SevenNet-0 (machine-learned potential) predicts that Sn2GeSi [P3m1] has an energy of formation of 0.10 eV per atom.

DFT-PBEsol gives molybdenum silicide (MoSi) [Cmmm, No. 65] a volume of 14.1 Å³ per atom.

DFT-PBEsol predicts that magnesium manganese oxide (Mg3Mn4O7) [Immm, No. 71] has a net moment of 1.33 μB per atom.

HSE06@PBE gives Ge3Si3N8 [Pm, No. 6] ((100) biaxial strain, ε = +1%) a calculated smallest direct gap of 4.409 eV.

PBE+D3 gives Zn3As2 [Pn-3m] a volume of 20.1 Å³ per atom. Experimentally, Zn3As2 (Pn-3m) has a volume of 19.61 Å³/atom (diffraction).

DFT (LDA) gives tungsten molybdenum telluride (WMoTe4) [P-3m1, No. 164] a calculated smallest direct gap of 0.916 eV.

SevenNet-0 (machine-learned potential) predicts that lead zirconium titanium oxide (Pb2ZrTiO6) [Amm2, No. 38] (remark: without LO-TO splitting) has a top optical phonon of 779 cm⁻¹.

DFT-PBE gives monoclinic ZrMo2O8 [C2/c, No. 15] (+2% [100] uniaxial strain) a longest distance from Zr to its first shell of neighbours of 2.386 Å and a mean transverse strain of -0.965 %.

DFT-PBE gives orthorhombic LaVO3 ((001) biaxial strain, ε = +1%) a calculated band gap of 0.00 eV. Experiment gives unstrained LaVO3 (Pnma) a band gap of 1.1 eV (optical spectroscopy).

PET-OMat-S (machine-learned potential) predicts that Ir3CuAl12 intermetallic [Pmm2, No. 25] has a lowest optical phonon at the zone centre (negative if imaginary) of -56.61 cm⁻¹.

SevenNet-0+D3(BJ) (machine-learned potential) gives LiPO2 [P3m1] a volume of 11.8 Å³ per atom.

MACE-MPA-0 (machine-learned potential) gives lithium gold sulfide (LiAuS2) [Pnnm, No. 58] a lowest optical phonon at the zone centre (negative if imaginary) of -50.99 cm⁻¹.